We ran HSE06 on Cu2WS2Se2 in Cmm2 and found that its calculated E_gap is 1.7 eV. Experiment gives bulk In2O3 (corundum (α), R-3c) an optical gap of 3.7 eV. We ran HSE06@PBE on the (0001) surface plane of rhombohedral In2O3 (7.4 Å thick) and found that its calculated E_gap is 2.9 eV. When In2TeS in Pmn21 is calculated with HSE06 (remark: doubtful: the k-points may have missed a band edge, or a crossing of bands), the calculated E_gap is 1.0 eV. In the lab, GaSe (P63mc) shows a band gap of 2.3 eV (film, 3 layers, 77 K, scanning tunnelling spectroscopy). We ran HSE06@PBE on a sheet of δ-GaSe in P63mc (1 layer) and found that its calculated E_gap is 2.9 eV. We ran PBEsol on the (1 0 0) surface plane of CoCuGe2 in Pmn21 (5.2 Å thick) and found that its calculated E_gap is 0.0 eV. We ran LDA on Ga3PAsSb in P3m1 and found that its calculated E_gap is 0.0 eV. When the (11-20) surface plane of Ga2AlP3 in P3m1 (3.8 Å thick) is calculated with HSE06@PBE, the calculated E_gap is 2.7 eV. We ran r²SCAN on a freestanding sheet of Sn3GeTe3SSe4 and found that its calculated E_gap is 0.0 eV. We ran PBE+D3(BJ) on Hg3Zn3Se3Te2S in P31m and found that its calculated E_gap is 0.2 eV. When BaSb2O6 in P-31m is calculated with HSE06@PBE, the calculated E_gap is 4.5 eV. When PbGeBi2Te5 in P1 is calculated with GLLB-SC, the calculated E_gap is 0.7 eV. As measured, Cs2O (R-3m) has a band gap of 2.0 eV (n-type). When the (11-20) surface plane of anti-CdCl2-type Cs2O in R-3m (4.1 Å thick) is calculated with r²SCAN, the calculated E_gap is 1.0 eV. We ran PBE+D3 on a freestanding sheet of InBiPCl in R3m (1 layer thick) and found that its calculated E_gap is 0.0 eV. When a freestanding sheet of PbS is calculated with HSE06, the calculated E_gap is 2.8 eV. We ran HSE06 on a freestanding sheet of As2Si3O9 in P63/m (2L) and found that its calculated E_gap is 6.6 eV. When a (11-20)-oriented film of SrCd2Sb2 (approximately 9 Å thick, with As on the outermost Sb sites) is calculated with HSE06, the calculated E_gap is 1.1 eV. When a sheet of SnGeBi4Se8 in Cm (2 layers) is calculated with PBEsol+D3(BJ), the calculated E_gap is 0.0 eV. When a (0001)-oriented film of SiO2 (approximately 13 Å thick, with S on the outermost O sites) is calculated with HSE06@PBE, the calculated E_gap is 4.3 eV. Experiment gives HfTe5 (Cmcm) a band gap of 0.03 eV (single crystal, Arrhenius fit of resistivity). We ran LDA on HfTe5 in Cmcm and found that its calculated E_gap is 0.0 eV. When the (1 1 0) surface plane of BaSrO2 in P4/mmm (10.7 Å thick) is calculated with PBE (remark: doubtful: the pseudopotential, basis or grid may have caused an error), the calculated E_gap is 2.2 eV. When TaNb3C4 in R-3m is calculated with PBEsol, the calculated E_gap is 0.0 eV. In experiments on Ta2O5 (Amm2), the band gap is 4.0 eV (powder, diffuse reflectance). When Ta2O5 in Cmmm is calculated with PBE0@PBE, the calculated E_gap is 4.6 eV. We ran PBEsol on a (001)-oriented film of MnSe (ca. 8 Å thick) (remark: not the ground state) and found that its calculated E_gap is 0.0 eV. We ran HSE06@PBE on the (11-20) surface plane of Cd2SeTe in R3m (6.7 Å thick) and found that its calculated E_gap is 2.2 eV.